Simulation summary

When a (112̄0)-oriented surface of GaBN₂ (P3m1) (5.7 Å thin film) is calculated with HSE06@PBE, the electron affinity (EA) is 2.9 eV.

We ran DFT-PBE on a neutral O interstitial in WC-type NbN (P-6m2) (under -0.5% of biaxial strain in the (0001) plane, 36-atom cell) and found that its N(E) within ~0.4 eV of EF is 0.102 states/eV per atom.

We ran DFT-PBEsol on Sr2MgB2S6 (C2/m) and found that its minimum interatomic distance is 1.796 Å.

We ran DFT-PBE on a (001)-oriented surface of Fe₄Ni (I4/mmm) (7.1 Å thin film) and found that its spin polarization near the Fermi level is -77.10 % and its largest local spin magnetic moment μ_spin is 2.875 μ_B.

We ran DFT-PBE on the (100) surface of WMoSi4 (C2/m) (7.9 Å film) and found that its electron work function is 4.5 eV.

We ran DFT-PBE on a film with its surfaces parallel to the (001) planes of VPt₂ (roughly 13 Å in thickness, outermost Pt sites occupied by Ni) and found that its N(E) within ~0.2 eV of EF is 1.190 states/eV per atom, its spin polarization near the Fermi level is 1.10 % and its largest local spin magnetic moment μ_spin is 0.538 μ_B.

When Na₃Cr₃GeO₈ (P2/m) is calculated with DFT-PBEsol, the lattice parameter a is 5.014 Å, the lattice parameter b is 5.895 Å and the lattice constant c is 5.712 Å.

We ran PBE+D3(BJ) on a (001)-oriented surface of AuIn₄ (Ccce) (6.4 Å thin film) and found that its calculated electronic band gap is 0.0 eV.

When ZnTe is calculated with DFT-PBEsol, the atomic volume is 28 Å³ per atom. When it is measured, the volume is 28.08 Å³/atom (diffraction).

We ran DFT (r2SCAN) on MgZnGe₂O₆ (C2/c) (remark: doubtful: it includes the strain energy of another functional's geometry) and found that its energy relative to the composition-weighted average of MgGeO₃ and ZnGeO₃ in their C2/c forms is -5.575 meV per atom.

When a (112̄0)-oriented surface of In₄GaAs₅ (R3m) (6.4 Å thin film) is calculated with WC (remark: doubtful: it includes the strain energy of another functional's geometry), the surface energy per unit area is 0.6 J/m^2.

When marcasite FeTe₂ is calculated with MACE-MPA-0 (machine-learned potential), the E_form is -0.2 eV per atom. As measured, FeTe2 (Pnnm) has a formation enthalpy of -17.2 kcal/mol (298 K).

When the (0001) surface of β-Ge3N4 (P63/m) (6.2 Å film) is calculated with PBE0@PBE, the calculated lowest direct bandgap is 2.845 eV.

When S-site Cl (next to 3 W) in NbWS₄ (P6̄m2) (substituted fraction x = 1/16) is calculated with PBE+D3(BJ), the lattice parameter a is 3.221 Å, the lattice constant c is 11.88 Å, the mean dopant–neighbour distance over the 3 closest atoms is 2.482 Å and the volumetric strain based on volume per atom is -1.347 %.

We ran DFT-PBE on Sr₄Zr₃SnO₁₂ (P4/m) and found that its CBM effective mass is 0.49 m_0.

We ran DFT (r2SCAN) on Sn-site Bi in a sheet of SnMgTiTe₄ (substituted fraction x = 1/4) (remark: doubtful) and found that its electron work function is 5.1 eV.

When the (010) surface of YSc2InN4 (C2/m) (4.9 Å film) is calculated with DFT-PBEsol, the average distance from each atom to its closest neighbor is 2.191 Å, the separation of the film's two opposite outermost atomic planes is 3.367 Å and the minimum interatomic distance is 2.113 Å.

When Pb₂GeSn (Pmm2) is calculated with PET-OMAD-S (machine-learned potential), the atomic volume is 35 Å³ per atom.

We ran PBE+D3(BJ) on the neutral Se vacancy in a sheet of SnSe₂ (calculated in a cell of 36 atoms) and found that its calculated maximum gap around the Fermi energy is 0.748 eV and its calculated gap between the highest occupied and lowest unoccupied levels is 0.000 eV.

When Sr₂RuSnO₆ (I4/m) is calculated with DFT (r2SCAN), the N(E) within ~0.4 eV of EF is 0.210 states/eV per atom, the spin polarization near the Fermi level is -97.51 % and the largest local spin magnetic moment μ_spin is 1.149 μ_B.

When WIrO₄ (Cmmm) is calculated with DFT-PBE, the N(E) within ~0.2 eV of EF is 0.277 states/eV per atom, the arithmetic mean of the Voigt and Reuss shear moduli is 92.46 GPa and the Young's modulus E in the Hill approximation is 248.3 GPa.

We ran DFT-PBEsol on a neutral Ga vacancy in CuAu-ordered GaAlN2 (P-4m2) (32-atom cell) and found that its mean outward NN displacement Δr around the defect is 0.171 Å and its maximum atomic displacement in the host lattice is 0.171 Å.

We ran DFT-PBE on a (100)-oriented surface of MgHg₂ (I4/mmm) (3.9 Å thin film) (remark: doubtful) and found that its N(E) within ~0.2 eV of EF is 0.411 states/eV per atom.

We ran PET-OMat-S (machine-learned potential) on the neutral Si vacancy in ZnSiN₂ (R3̄m) (28-atom supercell, elemental reference states) and found that its defect formation energy is 6.6 eV.

We ran PBE+D3(BJ) on GaSe (P6̄m2) and found that its atomic volume is 25 Å³ per atom. In the lab, it shows a volume of 24.14 Å³/atom (diffraction).

When the (10-10) surface of hcp Mg (P63/mmc) (16.5 Å film) is calculated with LDA (VWN), the N(E) within ~0.2 eV of EF is 0.497 states/eV per atom.

When a (100)-oriented surface of ZrO₂ (Pca2₁) (7.9 Å thin film) is calculated with SevenNet-0 (machine-learned potential), the surface energy per unit area is 1.0 J/m^2. When ZrO2 (monoclinic, P21/c) is measured, the mean surface energy is 3.4 J/m² (surface enthalpy, anhydrous surface, averaged over facets, calorimetry on nanoparticles).

We ran PET-OMat-S (machine-learned potential) on Pd₂AgSn₂ (P3m1) (remark: without LO-TO splitting) and found that its maximum zone-center phonon frequency (no LO-TO splitting) is 188 cm⁻¹.

We ran MACE-MPA-0 (machine-learned potential) on CaMg₃F₈ (Pm3̄m) and found that its atomic volume is 11 Å³ per atom.

When Si-site Sb in tr3-CaSi₂ (doped with 6.25% antimony and biaxially strained by -1.2% in the (0001) plane) is calculated with DFT (r2SCAN), the N(E) within ~0.4 eV of EF is 0.246 states/eV per atom.

When Si-site Ag (site 2 of 2) in GeSi₃O₈ (C2) (substituted fraction x = 1/6) is calculated with hybrid DFT (HSE06), the calculated maximum gap around the Fermi energy is 2.793 eV, the calculated gap between the highest occupied and lowest unoccupied levels is 0.637 eV, the total magnetic moment per cell is 1 μ_B and the largest local spin magnetic moment μ_spin is 0.315 μ_B.

We ran DFT-PBE on the (11-20) surface of Si2GeSn (R3m) (8.2 Å film, hydrogen-capped) and found that its electron affinity (EA) is 3.3 eV.